Calculations on MgCd2STe2 (C2) with LDA (remark: doubtful) yield a ΔE_f of -0.51 eV/atom. Calculations on V2AlC MAX phase (P63/mmc) with PBEsol yield a ΔE_f of -0.58 eV/atom. In the lab, it shows a formation enthalpy of -188.3 kJ/mol (298 K, from measured equilibrium temperature). With PBEsol, we obtain for BaMgPd2Al2 (P-3m1) a ΔE_f of -0.62 eV/atom. With r2SCAN-L, we obtain for CaAs2O6 (P-31m) a ΔE_f of -1.85 eV/atom. With SCAN+rVV10, we obtain for In2Ga3As4Sb (I-4m2) a ΔE_f of -0.25 eV/atom. Calculations on B2Al2NAs2P (P1) with HSE06 yield a ΔE_f of -0.34 eV/atom. Calculations on BaNiSn3 (I4mm) with HSE06 yield a ΔE_f of -0.51 eV/atom. With MACE-MPA-0 (machine-learned potential), we obtain for Nb2Fe (I4/mcm) a ΔE_f of -0.09 eV/atom. Calculations on Ca2CdI6 (C2/m) with rVV10 yield a ΔE_f of -1.63 eV/atom. With MACE-MPA-0 (machine-learned potential), we obtain for Ga2In5As2Sb5 (R3m) a ΔE_f of -0.15 eV/atom. With r2SCAN+SOC, we obtain for Cd3SnS4 (I-42m) a ΔE_f of -0.62 eV/atom. With rev-vdW-DF2, we obtain for Pt4Se7S (P3m1) a ΔE_f of -0.38 eV/atom. Calculations on CaSrGe (F-43m) with PBEsol yield a ΔE_f of -0.56 eV/atom. With AM05, we obtain for La2CP3 (Imm2) (remark: doubtful: it includes the strain energy of another functional's geometry) a ΔE_f of -0.67 eV/atom. Calculations on B2CTe (I-42d) with LDA yield a ΔE_f of 0.44 eV/atom. Calculations on RbAuTe (P6_3/mmc) with PET-MAD-S 1.6 (machine-learned potential) yield a ΔE_f of -0.77 eV/atom.